First-principles data

[DFT (PBEsol)] ordered Ga0.25Sc0.25In0.5N [C2/m]: computed VBM–CBM gap = 0.91 eV
[r2SCAN meta-GGA] CaLaIrCu [Amm2]: electron-phonon interaction constant lambda = 0.308, electron mean free path at 300 K = 7.312 nm
[vdW-DF-cx+U] CuSO4 (cupric sulfate) [I-4]: atomic volume = 12.6 Å³/atom; vs measured: CuSO4 (Pnma): volume = 11.27 Å³/atom (100 K, diffraction)
[DFT (PBEsol)] ordered Hf0.5Zr0.5Sb0.5P0.5 [R3m]: min. optical phonon freq. at Γ (imag. as negative) = 134.5 1/cm
[PET-OMAD-S (machine-learned potential)] CaSeO4 (calcium selenate) [I41/amd]: min. optical phonon freq. at Γ (imag. as negative) = 58.93 1/cm, average lattice thermal conductivity at 300 K = 4.918 W/m-K, κph(300 K) perpendicular to the c axis = 4.145 W/m-K, lattice thermal conductivity κL along c at 300 K = 6.465 W/m-K, Tr(κL)/3 at 300 K with zero isotopic mass variance = 4.958 W/m-K
[DFT (PBEsol)] ordered Ga0.75Al0.25P0.25As0.75 [R3m], pressure: 2 GPa (remark: without LO-TO splitting): highest-frequency Γ mode without LO–TO splitting = 387 1/cm
[rev-vdW-DF2] MoZrCrRu [P4mm]: DOS within ~0.2 eV of EF = 0.517 states/eV per atom, average vF = 3.171 10⁵ m/s
[DFT (PBEsol)] SrAg2GeSi [Fmm2]: computed VBM–CBM gap = 0.00 eV
[LAK] Heusler MgPd2In, same cell size and shape as TiPd2In: DOS within ~0.2 eV of EF = 0.368 states/eV per atom, average vF = 10.01 10⁵ m/s
[r2SCAN meta-GGA] RbLaSe2 [P-3m1]: calculated density = 4.567 g/cm3, average nearest-neighbor distance = 3.165 Å, unit-cell parameter a = 4.420 Å, unit cell dimension c = 8.217 Å, average distance from the Rb site to its 6 nearest neighbors = 3.542 Å
[HSE06 hybrid DFT] Cd3SnS3Te [R3m]: computed lowest direct band-gap energy E_dir = 2.356 eV
[r²SCAN+SOC] ZrZnGa2 [P4/mmm]: DOS within ~0.2 eV of EF = 0.236 states/eV per atom, average vF = 9.125 10⁵ m/s
[r2SCAN meta-GGA] MgY2GeO6 [R-3] (remark: doubtful): harmonic average of the effective mass of holes over crystal directions = 1.157 m₀
[PET-OMat-S (machine-learned potential)] Nb5Cu [Cmmm]: incompressibility = 164 GPa
[PET-OMAD-S (machine-learned potential)] Cu2Au3Sn [C2/m]: incompressibility = 114 GPa
[HSE06 hybrid DFT] La2CoSn [R3m] (remark: without LO-TO splitting): highest-frequency Γ mode without LO–TO splitting = 190 1/cm
[r2SCAN meta-GGA] Nb5W [Cmmm]: unit-cell parameter a = 4.652 Å, cell parameter along the b axis = 13.90 Å, unit cell dimension c = 3.266 Å, calculated density = 10.20 g/cm3, average nearest-neighbor distance = 2.809 Å, mean separation ⟨d⟩ between niobium and its 8 closest neighbors = 2.843 Å
[DFT (PBEsol)] HgAl2Se2Te2 [C2]: incompressibility = 33 GPa
[DFT (PBEsol)] Ta2WNb2 [I4mm]: min. optical phonon freq. at Γ (imag. as negative) = 67.29 1/cm, basal-plane ρe-ph at 300 K = 11.73 μΩ-cm, c-axis electron-phonon resistivity at 300 K = 14.99 μΩ-cm, electron-phonon interaction constant lambda = 0.750, electron mean free path at 300 K = 4.611 nm
[r2SCAN meta-GGA] hexagonal hafnium diboride, under uniaxial strain of +3% in the [11-20] direction, other dimensions fixed: min. optical phonon freq. at Γ (imag. as negative) = 418.4 1/cm
[DFT (PBEsol)] Sr3W2O9 [R-3m] (remark: without LO-TO splitting): highest-frequency Γ mode without LO–TO splitting = 888 1/cm
[WC] CsK2I3 [P-3m1]: electron effective mass = 0.32 m₀
[r2SCAN meta-GGA] Tl2HSBr [P4mm]: electron effective mass = 0.29 m₀
[TASK] TaWS3Te [P3m1]: DOS within ~0.2 eV of EF = 0.398 states/eV per atom
[DFT (PBEsol)] K2ZnZrS4 [P2/m]: atomic volume = 22.2 Å³/atom
[r²SCAN+D3(BJ)-ATM] RbScS2O8 [P-3m1] (remark: without LO-TO splitting): highest-frequency Γ mode without LO–TO splitting = 1303 1/cm
[DFT (PBEsol)] Zn3Al2Te6 [R3]: electron effective mass = 0.18 m₀
[rVV10] Nb3VSe10 [Pm]: min. optical phonon freq. at Γ (imag. as negative) = 31.82 1/cm
[DFT-LDA] Ni2Ga2Sn [P-3m1]: DOS within ~0.2 eV of EF = 0.263 states/eV per atom
[DFT-LDA] Sc3Bi2Te [C2/m]: computed VBM–CBM gap = 0.00 eV
[EAM (force field)] hcp elemental iron [P63/mmc], -1.5% equibiaxial strain in (11-20) (remark: without LO-TO splitting): highest-frequency Γ mode without LO–TO splitting = 274 1/cm
[SOGGA11] 3R-molybdenum(IV) selenide, +1.2% equibiaxial strain in (0001): computed lowest direct band-gap energy E_dir = 1.355 eV; vs measured: unstrained MoSe2 (2H, P63/mmc): smallest direct gap = 1.69 eV (single crystal, 77 K, A exciton series limit, E perpendicular to c, exciton absorption series)